{"formula": "ZnMgO2", "sg": "R-3m", "case": "substitutional aluminum on the zinc site, 1 in every 7 substituted", "xc": "GGA-PBE", "computed largest Eg near the Fermi energy [eV]": 2.635, "computed E_LUMO − E_HOMO [eV]": 0.000, "experimental value": "Mg0.5Zn0.5O (alloy): band gap 4.5 eV (film)"}
{"formula": "(110)-oriented FeNi surface", "sg": "P4mm", "case": "5.3 Å thick", "xc": "GGA-PBE", "E_surf [J m⁻²]": 2.3}
{"formula": "(100)-oriented Hf4N3 surface", "sg": "I4/mmm", "case": "4.5 Å thick", "xc": "PET-MAD-S 1.6 (machine-learned potential)", "E_surf [J m⁻²]": 1.8}
{"formula": "MgNaF3", "sg": "Pm-3m", "xc": "GGA-PBE", "cell volume per atom [Å³ per atom]": 12, "experimental value": "MgNaF3 (Pnma): volume 11.16 Å³/atom (75 K, diffraction)"}
{"formula": "Al3Zr10Sb3", "sg": "P-62m", "case": "substitutional germanium on the aluminum site, 1 in every 6 substituted", "xc": "vdW-DF", "density of states within about 0.4 eV of the Fermi energy [states/eV per atom]": 0.659}
{"formula": "MgZn4O5", "sg": "Cm", "case": "N substituting for O (site 5 of 5), 20% N", "xc": "r²SCAN", "lattice parameter a [Å]": 10.71, "unit cell dimension b [Å]": 3.147, "lattice constant c [Å]": 7.955, "average distance from the dopant site to its 4 nearest neighbors [Å]": 1.962, "relative variation of the volume per atom [%]": -0.423}
{"formula": "GaSc2N3", "sg": "Cmc2_1", "xc": "r²SCAN", "lattice parameter a [Å]": 10.73, "unit cell dimension b [Å]": 6.186, "lattice constant c [Å]": 4.570, "ρ_calc [g/cm3]": 4.414, "mean nearest-neighbour (NN) spacing [Å]": 2.002, "min. internuclear distance [Å]": 1.931}
{"formula": "(100)-oriented SnCu2Au surface", "sg": "Ama2", "case": "6.7 Å thick", "xc": "GGA-PBE", "work function [eV]": 4.5}
{"formula": "SnHf2SiO8", "sg": "Pm", "xc": "GGA-PBEsol", "ρ_calc [g/cm3]": 7.791, "mean nearest-neighbour (NN) spacing [Å]": 1.947, "lattice parameter a [Å]": 4.636, "unit cell dimension b [Å]": 3.106, "lattice constant c [Å]": 9.352, "angle between the a and c axes of the conventional cell [deg]": 91.15}
{"formula": "Sn3S2Se4", "sg": "P3m1", "case": "substitutional niobium on the tin site (site 2 of 3), 1 in every 12 substituted", "xc": "GGA-PBE", "computed E_LUMO − E_HOMO [eV]": 0.000}
{"formula": "NaSb3F10", "sg": "P63", "case": "Pb substituting for Sb, 1 in 6", "xc": "GGA-PBE", "largest single-site spin moment (m_max) [μ_B]": 0.129}
{"formula": "SnGeSb2Te3Se2", "sg": "Cm", "xc": "GGA-PBE", "ρ_calc [g/cm3]": 5.684, "mean nearest-neighbour (NN) spacing [Å]": 2.798, "lattice parameter a [Å]": 13.71, "unit cell dimension b [Å]": 6.028, "lattice constant c [Å]": 9.647, "angle between the a and c axes of the conventional cell [deg]": 134.4}
{"formula": "TiAlHf2C4", "sg": "Pmmm", "case": "neutral antisite hafnium on the titanium sublattice, 32 atoms per supercell, pure elements as reference", "xc": "PET-MAD-S 1.6 (machine-learned potential)", "defect formation enthalpy ΔHf [eV]": -0.4}
{"formula": "MnSiN2", "sg": "Pna2_1", "case": "substitutional bismuth on the silicon site, 1 in every 8 substituted", "xc": "MACE-MPA-0 (machine-learned potential)", "substitution energy [eV]": 5.2}
{"formula": "tetragonal SiS2", "sg": "I-42d", "case": "neutral antisite sulfur on the silicon sublattice, 24-site supercell, μ_Si at the Si-rich limit", "xc": "GGA-PBEsol", "defect formation enthalpy ΔHf [eV]": 5.1}
{"formula": "(110)-oriented SrBaO2 surface", "sg": "P4/mmm", "case": "5.4 Å thick", "xc": "PBE0@PBE", "computed bandgap [eV]": 3.6}
{"formula": "SiC", "sg": "I-4m2", "case": "neutral lithium at an interstitial site, +1% biaxial strain in the (001) plane, 32-atom supercell", "xc": "r2SCAN+D4", "computed largest Eg near the Fermi energy [eV]": 1.517, "computed E_LUMO − E_HOMO [eV]": 0.000, "experimental value": "undoped SiC (4H, P63mc): band gap 3.2 eV (298 K)"}
{"formula": "InF3", "sg": "R-3c", "case": "substitutional cadmium on the indium site, 1 in every 8 substituted", "xc": "GGA-PBE", "remark": "doubtful", "net spin magnetization integrated over the cell [μ_B]": 1, "largest single-site spin moment (m_max) [μ_B]": 0.140}
{"formula": "Cu3Au-type CdPt3", "case": "neutral vacancy on the platinum sublattice, 32-atom supercell", "xc": "GGA-PBEsol", "density of states within about 0.4 eV of the Fermi energy [states/eV per atom]": 0.815}
{"formula": "Al2PAs", "sg": "Cm", "xc": "HSEsol", "computed largest Eg near the Fermi energy [eV]": 2.091, "computed E_LUMO − E_HOMO [eV]": 2.091}
{"formula": "c-Si", "case": "substitutional oxygen atom, 1 in every 54 substituted", "xc": "r²SCAN", "lattice parameter a [Å]": 5.415, "average distance from the dopant site to its 4 nearest neighbors [Å]": 2.224, "relative variation of the volume per atom [%]": -1.433}
{"formula": "AlGa3N4", "sg": "Cmm2", "case": "neutral antisite gallium on the aluminum sublattice, biaxially strained by +1% in the (110) plane, supercell of 32 atoms, pure-element chemical potentials", "xc": "DFT-LDA", "defect formation enthalpy ΔHf [eV]": 1.8}
{"formula": "B11 ZrAg", "sg": "P4/nmm", "case": "(001) surface, 13.1 Å film", "xc": "GGA-PBEsol", "mean nearest-neighbour (NN) spacing [Å]": 2.862, "film thickness measured between the outermost atomic centers [Å]": 10.99, "min. internuclear distance [Å]": 2.835}
{"formula": "WNbTe4", "sg": "Cm", "xc": "rVV10", "cell volume per atom [Å³ per atom]": 27}
{"formula": "(11-20)-oriented AlInO3 surface", "sg": "R3c", "case": "7.8 Å thick", "xc": "PBE+D3", "remark": "doubtful: it includes the strain energy of another functional's geometry", "E_surf [J m⁻²]": 1.5}
{"formula": "Zn2Sc", "sg": "I4_1/amd", "xc": "PET-OMat-S (machine-learned potential)", "elastic stiffness coefficient c44 [GPa]": 32.53}
{"formula": "C", "sg": "Fmmm", "case": "isolated sheet, 4 ML", "xc": "rev-vdW-DF2", "cleavage energy Ecl [J m⁻²]": 0.4}
{"formula": "Bi2Te3", "case": "substitutional sulfur on the tellurium site (6-fold site) in a sheet, 1 in every 21 substituted", "xc": "GGA-PBE", "E_vac − E_CBM [eV]": 4.5}
{"formula": "KCsClI", "sg": "P4/mmm", "xc": "PET-OMAD-S (machine-learned potential)", "cell volume per atom [Å³ per atom]": 45}
{"formula": "CoCu2", "sg": "P-3m1", "case": "(11-20) surface, 6.2 Å film", "xc": "GGA-PBE", "density of states within about 0.2 eV of the Fermi energy [states/eV per atom]": 0.814, "electron spin polarization in an energy window around EF [%]": -61.53, "largest single-site spin moment (m_max) [μ_B]": 1.780}
{"formula": "Bi4Sb4SeSTe10", "sg": "P1", "xc": "SevenNet-l3i5+D3(BJ) (machine-learned potential)", "polycrystalline shear modulus in the Voigt-Reuss-Hill approximation [GPa]": 15.54, "Young's modulus (Voigt–Reuss–Hill average) [GPa]": 40.84, "highest Gamma-point phonon wavenumber of the calculated cell [cm^-1]": 204.2, "excess enthalpy over a mechanical mixture of Cm Bi2Sb2SeTe5 and Cm Bi2Sb2STe5 [meV/atom]": -0.023}
{"formula": "trigonal SbI3", "xc": "SevenNet-0+D3(BJ) (machine-learned potential)", "enthalpy of formation [eV per atom]": -0.7, "experimental value": "formation enthalpy -100.4 kJ/mol (hexagonal, 298 K)"}